tetragonal Na2MgZnAs2 (P-4m2) | PET-OMAD-S (machine-learned potential) | volume 21 Å³/atom
InGaN2 (R3m) | PBEsol | lowest optical phonon at the zone centre (negative if imaginary) 102.7 cm⁻¹ | mean lattice thermal conductivity at 300 K 71.12 W/(m K) | lattice thermal conductivity across the c axis at 300 K 75.37 W/(m K) | lattice thermal conductivity along the c axis at 300 K 62.62 W/(m K) | mean lattice thermal conductivity at 300 K with a single isotope of each element 74.50 W/(m K)
Na2PtH4 (I4/mmm), -1% biaxial strain in the (001) plane | PBEsol | elastic constant C33 50.48 GPa | elastic constant C44 10.83 GPa | energy relative to the unstrained cell 0.598 meV/atom | mean in-plane stress, positive in tension -0.572 GPa | Poisson's ratio (Hill average) 0.282 | longitudinal speed of sound in a polycrystal 3.122 km/s
rhombohedral LaAlO3 (R-3c), at 6 GPa | HSE06@PBE | calculated smallest direct gap 5.673 eV; vs expt.: LaAlO3 (R-3c) at ambient pressure: band gap = 5.6 eV (single crystal, optical measurement)
dolomite (CaMgC2O6) | r2SCAN (remark: doubtful) | hole mass (harmonic mean over directions) 4.113 m_e
cubic K2MgZnF6 (Fm-3m) | LDA | volume 12 Å³/atom
tetragonal CdZnTe2 (P-4m2) | PET-OMAD-S (machine-learned potential) | elastic constant C44 23.76 GPa | Poisson's ratio (Hill average) 0.324 | longitudinal speed of sound in a polycrystal 3.381 km/s | transverse speed of sound in a polycrystal 1.726 km/s | elastic Debye temperature 183.3 K
B2 YAu | r2SCAN | electron-phonon coupling constant λ 0.564 | electrons' mean free path at 300 K 4.895 nm
antiperovskite potassium auride oxide, ε_biax = -1.5% in the (001) plane, all other strains zero | PBEsol (remark: doubtful) | hole mass (harmonic mean over directions) 1.828 m_e
RhAl3 (Pm-3m) | optB88-vdW (remark: doubtful) | mean Fermi velocity 5.834 10⁵ m/s
LaYO3 (P3m1), at 1.5 GPa | PET-MAD-S 1.6 (machine-learned potential) | mean lattice thermal conductivity at 300 K 3.713 W/(m K) | lattice thermal conductivity across the c axis at 300 K 3.826 W/(m K) | lattice thermal conductivity along the c axis at 300 K 3.487 W/(m K) | mean lattice thermal conductivity at 300 K with a single isotope of each element 3.714 W/(m K)
hexagonal HfTaN2 (P-6m2) | PBE | density of states within about 0.2 eV of the Fermi level 0.323 states/eV per atom | mean Fermi velocity 4.929 10⁵ m/s
NaCl-type tin arsenide | r2SCAN | volume 24 Å³/atom
zinc selenide (ZnSe), under uniaxial strain of -2.4% in the [001] direction | PBEsol | energy relative to the unstrained cell 2.088 meV/atom | uniaxial stress, positive in tension -1.122 GPa
FeB-type titanium monosilicide | PBEsol | volume 15 Å³/atom
half-Heusler MgPtSb (F-43m) | PBEsol | bulk modulus 103 GPa